First-principles data

At the PET-OMat-S (machine-learned potential) level, Al$_{2}$O$_{6}$ScY (No. 164) ((10-10) in-plane biaxial strain of +0.5%) shows a volume of 11 Å³ per atom. At the Stillinger-Weber (force field) level, SSeTeZn$_{3}$ (No. 156) shows a volume of 24 Å³ per atom. According to PBEsol+SOC, Mo (No. 229) has a volume of 15 Å³ per atom. As measured, it has a volume of 15.58 Å³/atom (diffraction). According to MACE-MPA-0 (machine-learned potential), HgSe$_{4}$Sn$_{3}$ (No. 166) has a volume of 27 Å³ per atom. At the DFT-PBE level, WP (P-6m2) (at 10 GPa) shows a volume of 14 Å³ per atom. When WP (Pnma) at ambient pressure is measured, the volume is 14.39 Å³/atom (diffraction). At the WC level, AsGa$_{5}$P$_{4}$ (No. 119) shows a volume of 21 Å³ per atom. At the MACE-MPA-0 (machine-learned potential) level, Ge$_{5}$N$_{8}$Si (No. 6) (uniaxial strain ∥ [010]: -0.5%) shows a volume of 12 Å³ per atom. At the MACE-MPA-0 (machine-learned potential) level, GeSi (No. 166) ((11-20) in-plane biaxial strain of -0.5%) shows a volume of 22 Å³ per atom. At the DFT-PBE level, O$_{2}$Sn (No. 181) shows a volume of 23 Å³ per atom. Measurements on O2Sn (P42/mnm) find a volume of 11.92 Å³/atom (diffraction). At the DFT-PBE level, AlInN$_{2}$ (No. 33) (uniaxial strain ∥ [010]: -1%) shows a volume of 13 Å³ per atom. According to PET-OMat-S (machine-learned potential), GeIr$_{2}$Pd$_{2}$Si$_{3}$ (No. 6) has a volume of 15 Å³ per atom. At the DFT-PBE level, N$_{3}$PSi (No. 38) shows a volume of 11 Å³ per atom.